Simulation summary

Within G0W0 with the Bethe-Salpeter equation (from r2SCAN), Li2MgZrO4 [I-4m2] is found to have a lowest direct exciton energy (G0W0+BSE) of 5.34 eV and a computed exciton binding energy included in the optical gap of 0.55 eV. Within r²SCAN, Na2Bi2MnTe5 [P2/m] is found to have a ΔEf of -0.54 eV atom⁻¹. CsB2F7 [Pc] was studied in r2SCAN0, where its computed bandgap equals 11.64 eV. Within r²SCAN, SrMgH4 [Cmc2_1] is found to have a magnetic moment per atom of 0.00 Bohr magnetons per atom. Pb2InSbO6 [R3] was studied in DD-r2SCANH with spin-orbit coupling, where its DD-r2SCANH minimum direct gap minus fundamental gap equals 0.89 eV. RbTlSe2 [I4/mcm] was studied in r²SCAN, where its magnetic moment per atom equals 0.00 Bohr magnetons per atom. AgBeSiP5 [I-4] was studied in HSEsol, where its computed minimum direct band gap equals 0.72 eV and its calculated density equals 3.58 g/cm^3. scacchite (MnCl2) (u: 5.8, double counting: following, kelvin: 600) was studied in PBEsol+DMFT at 600 K with U = 5.8 eV, paramagnetic, where its paramagnetic DMFT band gap equals 5.2 eV, its largest long-lived local moment of the paramagnet along a single axis from dynamical mean-field theory equals 4.9 μ_B and its largest unscreened (instantaneous) local moment along one axis within DMFT equals 4.88 μ_B. Sn3Ge2As2Te5 [Cm] was studied in rev-vdW-DF2, where its calculated density equals 6.19 g/cm^3. Within PBE, RbFe2F6 [Imma] is found to have a mean atomic volume of 16.3 A^3/atom. As measured, RbFe2F6 (Pnma) has a volume of 14.78 Å³/atom (296 K, diffraction). ZnAlAsTe [Cm] was studied in r2SCANh, where its magnetic moment per atom equals 0.00 Bohr magnetons per atom. Rb3K5Be8O12 [Pm] was studied in r2SCAN+rVV10, where its G equals 20 GPa and its modulus of elasticity in tension equals 54 GPa. Mn2BeAs2 [P42/nmc] was studied in r²SCAN, where its largest atomic magnetic moment equals 3.87 μ_B, its spontaneous magnetization equals 0.00 T and its ferromagnetic stabilization energy relative to the lowest competing magnetic order equals -432 meV per magnetic atom. PbAuO2 [P-1] was studied in r²SCAN, where its calculated density equals 10.45 g/cm^3 and its cohesive energy per atom equals 3.70 eV atom⁻¹. Within r2SCAN+rVV10, CrVI6 [P-31m] (remark: the magnetic order is undecided) is found to have a magnetic moment per atom of 0.62 Bohr magnetons per atom. Li2MnF4 [P2_1/c] was studied in r2SCAN+U, where its calculated density equals 2.90 g/cm^3 and its E_compound − E_competing phases equals 57 meV atom⁻¹. ScPt4AgGe [P4/mmm] (no spin) was studied in r²SCAN, where its compression modulus equals 186 GPa. Pb2HfZrO6 [Cm] was studied in HSE06, where its mean atomic volume equals 14.5 A^3/atom. LuMnCo4 [F-43m] was studied in r²SCAN, where its calculated density equals 9.53 g/cm^3, its E_compound − E_competing phases equals -28 meV atom⁻¹, its cohesive energy per atom equals 4.60 eV atom⁻¹ and its electronic DOS g(EF) equals 1.07 per eV per atom. Within PBE, K2TiBr6 [P2_1/c] is found to have a mean atomic volume of 34.7 A^3/atom. ZrTiN2Cl2 [P2_1/m] (spin-unpolarized) was studied in r2SCAN+rVV10, where its computed minimum direct band gap equals 1.35 eV. Within PBE, NbSe2I2 [P-1] is found to have a calculated density of 4.70 g/cm^3, an E_compound − E_competing phases of -20 meV atom⁻¹ and a cohesive energy per atom of 3.56 eV atom⁻¹. Ti3O [P-31m] was studied in r²SCAN, where its ΔEf equals -1.51 eV atom⁻¹. PdAs2O6 [P-31m] was studied in r²SCAN, where its calculated density equals 6.15 g/cm^3 and its E_compound − E_competing phases equals -22 meV atom⁻¹.